| Crystal | Symmetry | measured | Theory | Mean atomic volume [A^3/atom] |
|---|---|---|---|---|
| ordered Sc0.5Al0.5N | No. 156 | - | r²SCAN+rVV10 | 11.2 |
| AuTlCl2 | No. 12 | - | r²SCAN+rVV10 | 26.7 |
| Ag3SbS3 (silver orthothioantimonite) | No. 173 | Ag3SbS3 (R3c): volume 21.94 Å³/atom (diffraction) | r²SCAN+rVV10 | 23.5 |
| Ni3V2Ta4Si3 | No. 38 | - | r2SCAN | 13.5 |
| MgSrLi2P2 | No. 164 | - | r²SCANh | 18.4 |
| Cr2RbF6 | No. 74 | - | r²SCAN+U | 15.5 |
| SrBe2F6 | C2 | - | r2SCAN | 12.7 |
| Er2Be6O9 | C2 | - | PBE | 9.5 |
| WUO5 | No. 17 | - | r²SCAN+U | 14.0 |
| WFeHg2O6 | No. 12 | - | r²SCAN+U | 17.5 |
| CaFe2Cl6 | P-31m | - | r2SCAN | 23.1 |
| K2TeOF4 | No. 63 | volume 17.95 Å³/atom (diffraction) | r²SCAN+rVV10 | 16.8 |
| TaRbCs2S4 | No. 62 | - | HSE06 | 36.4 |
| ordered Na0.2Li0.8Cl | No. 12 | - | r2SCAN | 17.8 |
| Sn3Zr2Hf3B | No. 193 | - | r2SCAN | 20.0 |
| Pd2ClF3 | Pmn21 | - | r²SCANh | 15.4 |